DFT results

## B20 ruthenium monosilicide
PBEsol results
V/N: 12.9 Å3/atom

## Al4PAs2Sb (Pmm2), +2.4% uniaxial strain along [100]
rSCAN results
V/N: 24.0 Å3/atom

## Hf6C5N (P-3m1)
PBEsol results
V/N: 12.1 Å3/atom

## NaNbO3 (R3m), +1.5% biaxial strain in the (0001) plane
SevenNet-0 (machine-learned potential) results
V/N: 13.3 Å3/atom
measured: unstrained NaNbO3 (Pbcm): volume 11.89 Å³/atom (diffraction)

## CuPt-ordered AlGaAs₂, at 3 gigapascals
GFN1-xTB (tight binding) results
V/N: 21.9 Å3/atom

## tantalum niobium nitride TaNbN₂ (#5)
PBE results
V/N: 10.9 Å3/atom

## CuF2 (Pbca), +0.5% uniaxial strain along [100]
r2SCAN+rVV10 results
V/N: 10.7 Å3/atom
measured: unstrained CuF2 (P21/c): volume 11.57 Å³/atom (diffraction)

## beta-AuTi₃ (#223)
PBEsol results
V/N: 16.0 Å3/atom
measured: volume 16.54 Å³/atom (diffraction)

## SnSi₂Ge₃ (#44), -1% strain applied along the [010] axis
LDA results
V/N: 22.7 Å3/atom

## InGa2AlP4 (P-4m2), +3% uniaxial strain along [001]
GFN1-xTB (tight binding) results
V/N: 23.1 Å3/atom

## cadmium mercury telluride CdHgTe₂ (#160)
LDA results
V/N: 33.7 Å3/atom

## In₃PAs₂ (#156)
PBE results
V/N: 28.6 Å3/atom

## Ta5NbN6 (Cm), at 5 GPa
PBE results
V/N: 11.4 Å3/atom

## Ag₅PS₄Cl₂ (#38)
r2SCAN results
V/N: 21.5 Å3/atom
measured: volume 21.53 Å³/atom (diffraction)

## Sn₂Ge₅Te₇ (#12)
LDA results
V/N: 26.8 Å3/atom

## Sc5N4P (I4/m), +1.5% biaxial strain in the (001) plane
PBE results
V/N: 13.3 Å3/atom

## AlHf₆BSb (#174)
PBEsol results
V/N: 18.9 Å3/atom

## silver aluminum antimonide Ag₅Al₃Sb₄ (#25)
LDA results
V/N: 20.3 Å3/atom

## LiICl2 (R-3m), at 3 GPa
PBE+D3(BJ) results
V/N: 25.7 Å3/atom

## rock-salt titanium(IV) carbide (#225)
PBE results
V/N: 10.2 Å3/atom
measured: volume 10.13 Å³/atom (diffraction)

## B2 CdSr
PBEsol results
V/N: 31.5 Å3/atom
measured: volume 32.07 Å³/atom (diffraction)

## indium gallium nitride InGaN₂ (#166), at 8 gigapascals
GFN1-xTB (tight binding) results
V/N: 11.9 Å3/atom

## lead titanium tin oxide PbTi₂SnO₆ (#123), at 1.5 gigapascals
MACE-MPA-0 (machine-learned potential) results
V/N: 12.3 Å3/atom

## WC (Fm-3m), -0.5% biaxial strain in the (110) plane
PBE results
V/N: 10.4 Å3/atom
measured: unstrained WC (P-6m2): volume 10.38 Å³/atom (300 K, diffraction)

## GeSi₂N₄ (#6), at 10 gigapascals
PET-OMat-S (machine-learned potential) results
V/N: 10.8 Å3/atom

## CdHfO3 (R32)
PBE results
V/N: 13.6 Å3/atom

## SiGe (#51), +1% (001) biaxial strain
PBE results
V/N: 22.2 Å3/atom

## Ni₃PtGeSi₃ (#6), +0.8% (001) biaxial strain
SevenNet-0 (machine-learned potential) results
V/N: 13.5 Å3/atom

## copper zinc oxide CuZn₃O₄ (#8)
MACE-MPA-0 (machine-learned potential) results
V/N: 12.3 Å3/atom

## In₆PAs₃Sb₂ (#156)
PBE results
V/N: 25.1 Å3/atom

## LiF (Fm-3m)
MACE-MPA-0 (machine-learned potential) results
V/N: 8.6 Å3/atom
measured: volume 8.17 Å³/atom (diffraction)

## Sn₂Te₃Se (#166)
PBEsol results
V/N: 30.0 Å3/atom